## spinel V3O4, +1.2% (001) biaxial strain
AM05 results
total magnetic moment per atom: 0.9 μ_B/atom

## ordered In0.5Ga0.5S, 2D sheet, under an in-plane biaxial strain of +3%
PW91 results
remark: doubtful
conduction band minimum below the vacuum level: 4.7 eV

## In2Ga2SeTe3 in Fmm2, +3% biaxial strain in the (100) plane
WC results
calculated energy band gap: 0.5 eV

## ordered Zr0.25Ti0.75O2 in Immm, orthorhombic, +2% (001) biaxial strain
HSE06 results
calculated E_g^dir: 3.495 eV

## Ga1 O8 P2 Sc1 in P-4, tetragonal, +2% (001) biaxial strain
HSEsol results
calculated energy band gap: 6.8 eV

## Hg6 S1 Se1 Te4 in C222, orthorhombic
PET-MAD-S 1.6+D3(BJ) (machine-learned potential) results
volume per atom: 32 Å³ per atom

## zinc-blende Si0.5Ge0.5 in F-43m, cubic, -1.5% (001) biaxial strain
PBE0@PBE results
calculated energy band gap: 1.5 eV
measured: Si0.5Ge0.5 (alloy, amorphous): optical gap 1.45 eV (film, hydrogenated a-Si,Ge:H, about 50 at.% Ge, glow discharge, Tauc plot)

## Cu2 In1 O4 Sc1 in P-3m1, trigonal, +2% [1-100] uniaxial strain
GLLB-SC results
calculated energy band gap: 2.1 eV

## Hf1 O5 W1 in C2/m, monoclinic, ordering with Cm symmetry, 71% of pairs unlike
r2SCAN results
remark: doubtful: it includes the strain energy of another functional's geometry
energy relative to the Pm ordering: -41.99 meV per atom

## C2 Hf1 Si1 in P63mc, hexagonal, at 5 gigapascals
HSE06@PBE results
calculated E_g^dir: 1.788 eV

## As1 Ca1 I1 Mg1 in Pmm2, orthorhombic, +1% (001) biaxial strain
HSE06@PBE results
calculated energy band gap: 1.8 eV

## Ba1 Sb2 in P21/m, monoclinic, -1.5% (001) biaxial strain
LDA results
N(E) within ~0.2 eV of E_F: 0.217 states/eV per atom
E_strained − E_unstrained: 3.071 meV per atom
average in-plane normal stress (+ tensile, − compressive): -0.925 GPa

## ordered Mg0.5Cd0.5Se0.25Te0.75 in Fmm2, orthorhombic, +2.4% (001) biaxial strain
PBEsol results
lattice constant a: 9.210 angstrom
lattice parameter b: 9.238 angstrom
cell length c: 12.18 angstrom
density: 4.715 g/cm³
average distance from each atom to its closest neighbor: 2.691 angstrom
distance from tellurium to the closest atom in its first coordination shell: 2.789 angstrom

## I2 Mg1 O2 Pb1 in Pmm2, orthorhombic
PBE+D3(BJ) results
volume per atom: 24 Å³ per atom

## InGa3N2As2 in Pm, at 12 GPa
SevenNet-l3i5 (machine-learned potential) results
volume per atom: 16 Å³ per atom

## ordered Ge0.5SiSn0.5C in Imm2, orthorhombic, at 3 gigapascals
LDA results
N(E) within ~0.2 eV of E_F: 0.235 states/eV per atom

## hexagonal cadmium(II) telluride in P63mc, hexagonal
PBE+D3(BJ) results
volume per atom: 35 Å³ per atom
measured: CdTe (F-43m): volume 34.01 Å³/atom (diffraction)

## Ti1 W1 in Cmmm, orthorhombic, +3.6% [001] uniaxial strain
PBE results
wavenumber of the lowest-lying optical phonon at the Brillouin zone centre (negative if imaginary): 137.5 cm^-1

## Au1 Bi2 in Fm-3m, cubic
SevenNet-0 (machine-learned potential) results
compression modulus: 66 GPa

## Sc2MgO4 in R3m, at 5 GPa
PBEsol results
volume per atom: 12 Å³ per atom

## Cr3 Ir2 Mn3 in P-6m2, hexagonal
LDA results
volume per atom: 11 Å³ per atom

## Ge1 Hf1 O7 Y2 in Cm, monoclinic
PBEsol results
static ε_r: 10

## Al4 Ga2 N3 Sb3 in P3m1, trigonal, at 2 gigapascals
LDA results
N(E) within ~0.4 eV of E_F: 0.286 states/eV per atom

## Cs3ScCl6 in Fm-3m, on the lattice of Rb3ScCl6
r2SCAN results
average distance from each atom to its closest neighbor: 2.807 angstrom
mean radius of the first coordination shell around the cesium site: 3.758 angstrom

## cinnabar mercury(II) telluride, -2.25% [1-100] uniaxial strain
LDA results
calculated energy band gap: 0.2 eV
measured: unstrained HgTe (F-43m): band gap 0 eV (a semimetal, at an unstated temperature)

## cubic niobium(III) nitride
PBE results
density: 8.226 g/cm³
average distance from each atom to its closest neighbor: 2.210 angstrom
lattice constant a: 4.420 angstrom
closest interatomic contact involving niobium: 2.210 angstrom
measured: density 8.4 g/cm³ (fcc, 298 K), a = 4.388 Å (δ, NaCl type, N-deficient, NbN0.88-NbN0.98)

## NiPd in R-3m
PBEsol results
density: 10.79 g/cm³
average distance from each atom to its closest neighbor: 2.587 angstrom
lattice constant a: 2.653 angstrom
cell length c: 12.51 angstrom
average nearest-neighbor distance at the 12-coordinate Pd site: 2.620 angstrom

## ordered Sn0.25Si0.25Ge0.5 in R-3m, rhombohedral, +0.75% (0001) biaxial strain
AM05 results
N(E) within ~0.2 eV of E_F: 0.186 states/eV per atom

## Nb2 Re1 Ti1 in P2/m, monoclinic
PBEsol results
remark: without LO-TO splitting
highest phonon wavenumber at q = 0 (without LO–TO splitting): 257 cm^-1

## ordered Cd0.5Zn0.5Te in R3m, rhombohedral
bond-order (force field) results
remark: without LO-TO splitting
highest phonon wavenumber at q = 0 (without LO–TO splitting): 226 cm^-1

## cubic tungstia, +1.6% (001) biaxial strain
TASK results
calculated E_g^dir: 2.231 eV
measured: unstrained WO3 (P21/c): smallest direct gap 3.5 eV (direct optical gap, photoelectrochemical)

## Cr1 Re1 S6 in P4/m, tetragonal
MACE-MPA-0 (machine-learned potential) results
heat of formation: 0.0 eV/atom